Calculated properties

Within HSE06 hybrid DFT, Sc3ZnAl2 (space group P4/mmm) is found to have a computed VBM–CBM gap of 0.0 eV. ScVO4 (scandium vanadate) (space group I4_1/amd, No. 141) (with the lattice vectors of DyVO4) was studied in DFT (PBEsol), where its wavenumber of the lowest-lying optical phonon at the Brillouin zone centre (negative if imaginary) equals 50.94 cm-1. Within HSE06 hybrid DFT, Al2TeSe4 (space group I4/m, No. 87) (uniaxial strain ε = -3% along [110]) is found to have a computed VBM–CBM gap of 2.3 eV. Within HSE06 hybrid DFT, MoMg2O5 (space group Cmcm, No. 63) is found to have a density ρ of 3.949 g/cc, a mean nearest-neighbour distance of 1.915 Å, a lattice parameter a of 3.800 Å, a unit-cell edge length b of 10.02 Å, a lattice parameter c of 9.915 Å and an average distance from Mo to its 6 nearest neighbors of 1.906 Å. CrMoV2 (space group F-43m, No. 216) ((001) in-plane biaxial strain of +3%) was studied in HSE12s, where its cell volume per atom equals 13 Å³/atom. Cu2TlKBr2Cl2 (space group C2, No. 5) was studied in DFT (PBEsol), where its static dielectric constant κ equals 10. NiFeP (space group P-62m, No. 189) (strained +1.8% in shear between [11-20] and [0001]) was studied in SevenNet-l3i5 (machine-learned potential), where its E_strain equals 0.783 meV per atom and its shear stress τ equals 1.277 GPa. GdIr3Pt2 (space group P6/mmm) was studied in HSE06 hybrid DFT, where its incompressibility equals 240 GPa. Nb2Ta2CN (space group P3m1, No. 156) was studied in PET-OMat-S (machine-learned potential), where its elastic constant C44 equals 73.29 GPa, its Poisson's ratio (Voigt–Reuss–Hill average) equals 0.325, its polycrystalline P-wave velocity equals 5.548 km/s, its transverse wave speed cT in a polycrystalline solid equals 2.827 km/s and its elastic Debye temperature θD equals 391.9 K. AgGaSe2 (silver gallium selenide) (space group P-4m2, No. 115) was studied in rev-vdW-DF2, where its cell volume per atom equals 26 Å³/atom. Experimentally, AgGaSe2 (I-42d) has a volume of 24.26 Å³/atom (diffraction). Within DFT (PBEsol), InCuMgS3 (space group Cm, No. 8) is found to have a Voigt–Reuss–Hill shear modulus of 22.44 GPa, a VRH Young's modulus of 60.67 GPa, a highest phonon frequency at q = 0 for the cell used in the calculation of 360.2 cm-1, a Poisson's ratio (Voigt–Reuss–Hill average) of 0.352, a polycrystalline P-wave velocity of 5.036 km/s and a transverse wave speed cT in a polycrystalline solid of 2.406 km/s. BaSiTe3 (space group P-1, No. 2) was studied in MACE-MPA-0 (machine-learned potential), where its incompressibility equals 16 GPa. Within r2SCAN meta-GGA, Mg6LaZr (space group P4/mmm) is found to have a ΔHf of 0.0 eV atom⁻¹. ZnSiN2 (zinc silicon nitride) (space group R-3m, No. 166) (uniaxial strain ε = +2.4% along [0001]) was studied in DFT (PBEsol), where its average electron effective mass equals 0.44 mₑ. Within vdW-DF3-opt2, Mg2Pt2La (space group P4/mmm, No. 123) is found to have a ΔHf of -0.8 eV atom⁻¹. Within DFT (PBEsol), MgLiKS2 (space group I-4m2, No. 119) is found to have an orientationally averaged effective hole mass (harmonic average) of 1.127 mₑ, a Voigt–Reuss–Hill shear modulus of 11.54 GPa, a VRH Young's modulus of 30.39 GPa, an elastic constant C11 of 70.46 GPa and an elastic constant C12 of 8.69 GPa. SnHfS2Se2 (space group P-3m1, No. 164) ((0001) in-plane biaxial strain of -1%) was studied in rev-vdW-DF2 (remark: doubtful: the gap is so narrow that the bands may be crossed or inverted), where its computed VBM–CBM gap equals 0.0 eV. AgCo2Ru (space group P3m1, No. 156) was studied in DFT (PBEsol), where its ΔHf equals 0.3 eV atom⁻¹. Within rVV10, NbVS3Te (space group P3m1) (remark: without LO-TO splitting) is found to have an ω_max(Γ) of 366 cm-1. Within WC, Na2AgAuSe2 (space group P-6m2) is found to have a density of states N(E) averaged over approximately EF ± 0.2 eV of 0.039 states/eV per atom. NiCoIr2 (space group C2/m, No. 12) was studied in DFT (PBEsol) (remark: without LO-TO splitting), where its ω_max(Γ) equals 265 cm-1. Within DFT (PBEsol), B5N4P (space group I-4, No. 82) is found to have an orientationally averaged effective hole mass (harmonic average) of 0.574 mₑ, a Voigt–Reuss–Hill shear modulus of 292.1 GPa, a VRH Young's modulus of 666.0 GPa, an elastic constant C11 of 660.5 GPa and an elastic constant C12 of 109.9 GPa. Within DFT (PBEsol), VInO2 (space group R-3m, No. 166) (strained +1.5% in shear between [0001] and [1-100]) is found to have a density of states N(E) averaged over approximately EF ± 0.2 eV of 0.811 states/eV per atom, a mean Fermi speed of 2.060 10⁵ m/s, a spin polarization ratio near the Fermi energy of 83.16 %, a highest spin moment of any atom of 1.354 μB, an E_strain of 0.219 meV per atom and a shear stress τ of 0.362 GPa. Within PET-OMat-S (machine-learned potential), beta-molybdenum monoboride (space group Cmcm, No. 63) (under biaxial strain of +1% in the (010) plane, other dimensions fixed) is found to have an E_strain of 4.320 meV per atom and an average in-plane stress (σxx + σyy)/2 (tensile > 0) of 6.548 GPa. HgYO6I (space group P312, No. 149) was studied in r2SCAN meta-GGA, where its orientationally averaged effective hole mass (harmonic average) equals 2.375 mₑ. RuRh7 (space group Fm-3m) (on the lattice of RuPt7) was studied in DFT (PBEsol), where its computed VBM–CBM gap equals 0.0 eV. Mg2Ni3W (space group P4/mmm, No. 123) was studied in DFT (PBEsol) (remark: without LO-TO splitting), where its ω_max(Γ) equals 292 cm-1. Zn4AgAu3 (space group R-3m, No. 166) (strained +3.38% in shear between [0001] and [11-20]) was studied in r2SCAN meta-GGA (remark: without LO-TO splitting), where its ω_max(Γ) equals 160 cm-1. Within HSE06 hybrid DFT, NiRuW2 (space group P4/mmm, No. 123) is found to have a computed VBM–CBM gap of 0.0 eV. MoVSiGe3 (space group Cm, No. 8) was studied in r2SCAN meta-GGA, where its density ρ equals 7.602 g/cc, its mean nearest-neighbour distance equals 2.617 Å, its lattice parameter a equals 8.725 Å, its unit-cell edge length b equals 3.259 Å, its lattice parameter c equals 6.508 Å and its lattice parameter β (conventional cell) equals 112.0 °. Within r2SCAN meta-GGA, Ca3SrTe3S (space group Amm2, No. 38) is found to have an average distance from Te to its 6 nearest neighbors of 3.188 Å. NaK3S2 (space group P-4m2, No. 115) was studied in r2SCAN meta-GGA, where its average electron effective mass equals 0.36 mₑ.